Computed values

With DFT-HSE06, we obtain for PbY6O12 (space group P-1) a calculated energy band gap of 1.7 eV.

With DFT-r2SCAN, we obtain for blödite-type Na2Cd(SO4)2·4H2O a calculated energy band gap of 5.1 eV.

With DFT-HSE06, we obtain for Zr3Pd2Si4 (space group C2/m, No. 12) a calculated energy band gap of 0.0 eV.

With DFT-HSE06, we obtain for CaAg2IrF8 (space group P2/m, No. 10) a calculated energy band gap of 0.6 eV.

With DFT-HSE06, we obtain for PbCuF6 (space group P-1, No. 2) a calculated energy band gap of 2.8 eV.

Calculations on SrTm2S4 (space group Pnma) with DFT-HSE06 (remark: 4f levels left out) yield a calculated energy band gap of 2.7 eV.

With DFT-HSE06, we obtain for tetragonal CuRh2O4 a calculated energy band gap of 1.2 eV.

Calculations on La2MgSnO6 (space group R-3, No. 148) with DFT-HSE06 yield a calculated energy band gap of 6.0 eV.

With DFT-HSE06, we obtain for LaPdBr (space group P-3m1) a calculated energy band gap of 1.0 eV.

Calculations on Rb2CaUS4 (space group P2/m) with DFT-HSE06 yield a calculated energy band gap of 2.5 eV.

Calculations on CePtH5 (space group Imm2, No. 44) with DFT-HSE06 yield a calculated energy band gap of 0.2 eV.

Calculations on BaP3 (space group C2/m, No. 12) with DFT-HSE06 yield a calculated energy band gap of 0.5 eV.

With DFT-HSE06, we obtain for monoclinic Li3In2(PO4)3 a calculated energy band gap of 5.9 eV.

Calculations on NiIrTeO6 (space group P-31c, No. 163) with DFT-HSE06 yield a calculated energy band gap of 0.4 eV.

With DFT-HSE06, we obtain for ZnBeS2 (space group Pna2_1, No. 33) a calculated energy band gap of 4.7 eV.

Calculations on Cu5ScS4 (space group Immm) with DFT-HSE06 yield a calculated energy band gap of 1.5 eV.

Calculations on GdDyCCl2 (space group P3m1, No. 156) with DFT-HSE06 (remark: 4f levels left out) yield a calculated energy band gap of 1.3 eV.

Calculations on LaFe2In (space group Pmma, No. 51) with DFT-r2SCAN yield a calculated energy band gap of 0.0 eV.

Calculations on Na4PoS (space group I41/amd) with DFT-HSE06 yield a calculated energy band gap of 2.4 eV.

With DFT-HSE06, we obtain for Li2C6H4O8S2·2H2O (space group P-1, No. 2) a calculated energy band gap of 4.2 eV.

With DFT-HSE06, we obtain for Ba2LaMoO6 (space group C2/m, No. 12) a calculated energy band gap of 1.4 eV.

Calculations on Sr8RhZn2 (space group C2/m, No. 12) with r2SCAN+rVV10 yield a calculated energy band gap of 0.0 eV.

Calculations on AgF (space group P6_3/mmc, No. 194) with DFT-HSE06 yield a calculated energy band gap of 1.7 eV. In the lab, AgF (Fm-3m) shows a band gap of 2.8 eV (4.8 K).

With DFT-r2SCAN, we obtain for La6AgGa2 (space group Immm, No. 71) a calculated energy band gap of 0.0 eV.